DFT results

## B2 TaRu
SCAN results
theoretical band gap: 0.0 eV

## Sn2SSe3 (C2/m)
r2SCAN+rVV10 results
theoretical band gap: 0.8 eV

## hexagonal PdCoSi (P$\bar{6}$2m), FM ordering
r2SCAN results
theoretical band gap: 0.0 eV

## NaCl-type ZrB, in the unit cell of ZrC
PBE results
theoretical band gap: 0.0 eV
experimental value: unstrained ZrB (cubic, Fm-3m): band gap 0 eV (a metal, no gap)

## trigonal HfSSe (P3m1), +1.5% axial strain in the [1$\bar{1}$00] direction
GW (G0W0 from PBE) results
theoretical band gap: 1.3 eV

## Ni2GeSi (P21/m), +1.2% uniaxial strain along [100]
PBE results
theoretical band gap: 0.0 eV

## monoclinic MoWTaSi$_{6}$ (Cm)
PBE results
theoretical band gap: 0.0 eV

## tetragonal BiBa$_{2}$ScO$_{6}$ (P4/mmm), (001)-plane biaxial strain: +4.5%
PBE results
theoretical band gap: 0.0 eV

## wurtzite GaN (P63mc), +0.8% biaxial strain in the (10-10) plane
GW (G0W0 from PBEsol) results
theoretical band gap: 2.7 eV
experimental value: unstrained GaN (wurtzite, P63mc): band gap 3.5 eV

## tetragonal Ti$_{3}$BaO$_{6}$ (P4/mmm), pressure: 6 GPa
PBE results
theoretical band gap: 0.0 eV

## WSSe (P-3m1), -2.4% uniaxial strain along [1-100]
GW (G0W0 from PBE) results
theoretical band gap: 1.1 eV
experimental value: WSSe (P3m1): optical gap 1.89 eV (film, 1 layer, 4 K, reflectance contrast and photoluminescence)

## LaSb5O12 (R-3m), +1.2% biaxial strain in the (0001) plane
HSEsol results
theoretical band gap: 4.3 eV